{"formula": "Cu3AsS4", "sg": "P-43m", "xc": "DFT-r2SCAN", "volume [Å^3/atom]": 22.6, "measured": "Cu3AsS4 (Pmn21): volume 18.27 Å³/atom (diffraction)"}
{"formula": "CuAu-I ordered GaInAs₂", "sg": "P-4m2", "case": "-1% (001) biaxial strain", "xc": "DFT (LDA)", "volume [Å^3/atom]": 24.6}